First-principles data

Crystal, Space group, Case, Functional, Remark, Result, observed
MgCdZn2O4, "Pm, no. 6", -, PBEsol, -, hole mass (harmonic mean over directions) 0.529 m_e, -
Ga4P2AsSb, "P-42m, no. 111", -, r2SCAN, -, hole mass (harmonic mean over directions) 0.139 m_e, -
BaPbZr2O6, "Pmm2, no. 25", uniaxially strained by -3.6% along [100], PBE, doubtful, hole mass (harmonic mean over directions) 1.503 m_e, -
ordered W0.5Mo0.5Te2, "P-6m2, no. 187", -, r²SCAN+rVV10, doubtful, hole mass (harmonic mean over directions) 0.535 m_e, -
GaTe, -, sheet, r²SCAN+rVV10, -, hole mass (harmonic mean over directions) 1.933 m_e, -
CrMoO6, "P2_1/m, no. 11", -, AM05, -, hole mass (harmonic mean over directions) 1.927 m_e, -
HfZr2TiO8, Cmm2, "-4.5% biaxial strain in the (001) plane, other dimensions held", r2SCAN, -, "hole mass (harmonic mean over directions) 1.863 m_e; energy relative to the unstrained cell 83.30 meV/atom; mean in-plane stress, positive in tension -26.55 GPa", -
GeSiO3, "Amm2, no. 38", -, PW91, doubtful, hole mass (harmonic mean over directions) 1.364 m_e, -
In3Ga2AlP6, "Cm, no. 8", -, LDA, -, hole mass (harmonic mean over directions) 0.195 m_e, -
MgCdW2O8, "P2, no. 3", "+3.6% strain along [001], no Poisson relaxation", PBEsol, doubtful, hole mass (harmonic mean over directions) 1.750 m_e, -
Ga2S2Te, I41md, "+2.4% biaxial strain in the (001) plane, other dimensions held", PBEsol, doubtful, hole mass (harmonic mean over directions) 1.870 m_e; energy relative to the unstrained cell 5.543 meV/atom, -
YTaO4, P-4m2, -, PBEsol, -, hole mass (harmonic mean over directions) 1.314 m_e, -
NaSc2NbO6, "P4mm, no. 99", -, PBE, doubtful, hole mass (harmonic mean over directions) 1.671 m_e, -
β-Zn2V2O7, -, "+3% (010) biaxial strain, out-of-plane dimension fixed", AM05+U, -, hole mass (harmonic mean over directions) 1.636 m_e, -
2H-WSe2, -, uniaxially strained by +2% along [1-100], GFN1-xTB (tight binding), -, "hole mass (harmonic mean over directions) 0.717 m_e; energy relative to the unstrained cell 3.978 meV/atom; uniaxial stress, positive in tension 3.299 GPa", "WSe2 (1H monolayer, P63/mmc): hole mass = 0.4 m_e (monolayer, doped, scanning SET compressibility)"
SnGe3Se2S2, Pm, -, rev-vdW-DF2, -, hole mass (harmonic mean over directions) 0.405 m_e, -
ordered In0.5Al0.5N, "P3m1, no. 156", -, r2SCAN, -, hole mass (harmonic mean over directions) 0.488 m_e, -
Ba2ZrTiO6, "P4/mmm, no. 123", under +2.25% shear between [001] and [100], PBEsol, doubtful, hole mass (harmonic mean over directions) 1.266 m_e, -
SrPbGeO4, "P2_12_12_1, no. 19", (010) plane strained biaxially by +2.25%, PBE, doubtful, hole mass (harmonic mean over directions) 2.157 m_e, -
Pb2TlTaO6, "Fm-3m, no. 225", -, PBE, doubtful, hole mass (harmonic mean over directions) 0.645 m_e, -
Cd3ZnS3Se, "Imm2, no. 44", -, LDA, -, hole mass (harmonic mean over directions) 0.247 m_e, -
CsAgF2, "P4/mmm, no. 123", -, PBEsol, -, hole mass (harmonic mean over directions) 1.745 m_e, -
MgGeO2, Cmc21, +1.5% uniaxial strain along [010], r²SCAN+rVV10, -, hole mass (harmonic mean over directions) 1.047 m_e, -
Y3TaO7, "C222_1, no. 20", -, revTPSS, -, hole mass (harmonic mean over directions) 1.843 m_e, -
InGaAlP3, "Imm2, no. 44", -, revPBE, -, hole mass (harmonic mean over directions) 0.226 m_e, -
AlGa2P2As, Imm2, -, LDA, -, hole mass (harmonic mean over directions) 0.220 m_e, -
cubic perovskite YAlO3, Pm-3m, -, TPSS, -, hole mass (harmonic mean over directions) 0.736 m_e, -
α-WO3, "P4/nmm, no. 129", "-1.5% (100) biaxial strain, out-of-plane dimension fixed", PBEsol, doubtful, hole mass (harmonic mean over directions) 1.612 m_e, -
SnGe2O6, "C2, no. 5", -, PBE, doubtful, hole mass (harmonic mean over directions) 5.123 m_e, -
WMoSSe3, "Cm, no. 8", "-2.4% (100) biaxial strain, out-of-plane dimension fixed", PBE+D3(BJ), -, "hole mass (harmonic mean over directions) 0.986 m_e; energy relative to the unstrained cell 17.92 meV/atom; mean in-plane stress, positive in tension -6.541 GPa", -
Sn2GeSi3N8, Pm, -2% biaxial strain in the (001) plane, PBEsol, doubtful, hole mass (harmonic mean over directions) 2.661 m_e, -
SrCaZr2O6, "P4/mmm, no. 123", in the unit cell of BaCaZr2O6, PBE, doubtful, hole mass (harmonic mean over directions) 1.315 m_e, -